DFT results

When CoBaSO in Cmcm (+2% (100) biaxial strain, out-of-plane dimension fixed) is calculated with PBE (remark: doubtful), the strain energy per atom is 6.758 meV per atom.

When indium phosphide (-3% equibiaxial strain in (001)) is calculated with GFN1-xTB (tight binding), the atomic volume is 26.0 Å³ per atom. In the lab, unstrained InP (F-43m) shows a volume of 25.03 Å³/atom (diffraction).